Calculated properties

We ran r²SCAN on Y₂P₂TeSe [P1̄] and found that its volume is 23 Å³ per atom. When Hf2PtS3Se3 [Cm] is calculated with MACE-MPA-0+D3(BJ) (machine-learned potential), the volume is 22 Å³ per atom. When CrRu₂ [P6₃/mmc] is calculated with PET-OMat-S (machine-learned potential), the volume is 13 Å³ per atom. We ran HSE on Rb₃KZn₂SnPb [Pm] and found that its volume is 40 Å³ per atom. We ran GGA-PBEsol on SrPdTe [Fdd2] and found that its volume is 26 Å³ per atom. When alpha-manganous sulfate is calculated with GGA-PBEsol, the volume is 12 Å³ per atom. When it is measured, the volume is 12.09 Å³/atom (diffraction). When MoCo2Ni [Fmmm] is calculated with LDA, the volume is 11 Å³ per atom. We ran HSE on Ba4Pt4In2SnPbGe8 [I4mm] and found that its volume is 24 Å³ per atom.